First-principles data

ice VIII (water), +0.5% equibiaxial strain in (001); PBE+D3(BJ); static relative permittivity: 4.6; vs expt.: unstrained H2O (ice, P63/mmc): static permittivity 96.4 (255 K, at 40-80 Hz)
indium gallium aluminum nitride (InGa3Al2N6) in P-4m2, No. 115, -2.25% biaxial (110) strain at constant perpendicular cell length; DFT-PBE (remark: without LO-TO splitting); highest phonon wavenumber at q = 0 (without LO–TO splitting): 784 cm⁻¹
magnesium cadmium zinc oxide (Mg4CdZnO6) in P-3m1, No. 164, +1% [11-20] uniaxial strain; DFT-PBEsol; lattice parameter a: 3.040 angstrom; unit-cell parameter c: 14.99 angstrom; mass per unit volume: 5.102 g/cm3; average nearest-neighbor distance ⟨dNN⟩: 2.125 angstrom; smallest first-neighbour distance of oxygen: 2.094 angstrom; largest O–ligand distance in the first coordination shell: 2.329 angstrom
bismuth(III) sulfide, two-dimensional structure, keeping the Bi2Se3 lattice; DFT-PBEsol; EA: 5.74 eV
SbGa2BN4 in Cm, No. 8, external pressure of 5 GPa; DFT-PBEsol; lattice parameter a: 11.30 angstrom; unit-cell parameter b: 2.966 angstrom; unit-cell parameter c: 5.468 angstrom; mass per unit volume: 6.425 g/cm3; average nearest-neighbor distance ⟨dNN⟩: 1.781 angstrom
TiMoRh3Co3 in P4mm, +1.6% biaxial strain in the (001) plane; DFT-PBEsol; near-Fermi-level density of states (DOS, window half-width ≈ 0.2 eV): 0.861 states/eV per atom; energy relative to the unstrained structure: 8.207 meV atom⁻¹; average in-plane stress (σxx + σyy)/2 (tensile > 0): 6.302 GPa
CuFe in R-3m; revPBE; total magnetic moment per atom: 1.16 μB/atom; vs expt.: CuFe (alloy, Fm-3m): saturation moment per atom 1.162 μB (0 K, saturation magnetization)
ordered In0.375Ga0.625N in Pm, No. 6, +1.5% biaxial (001) strain at constant perpendicular cell length; HSE06@PBE; calculated Eg^dir: 1.736 eV
ordered Hf0.25Ti0.75O2 in Cmmm, No. 65; PBE+U (remark: doubtful); effective mass of electrons: 0.92 m0
gold scandium selenide (AuScSe2) in P3m1, No. 156; DFT-PBEsol; ΔHf: -0.90 eV/atom
hafnium platinum sulfide (HfPtS4) in P2/m, No. 10, -2% [100] uniaxial strain; PBE+D3(BJ); lattice parameter a: 5.521 angstrom; unit-cell parameter b: 3.597 angstrom; unit-cell parameter c: 5.881 angstrom; mass per unit volume: 7.141 g/cm3; average nearest-neighbor distance ⟨dNN⟩: 2.440 angstrom; smallest first-neighbour distance of platinum: 2.414 angstrom
manganese antimonide (Mn3Sb) in Pm-3m, No. 221; DFT-PBEsol; K0: 197 GPa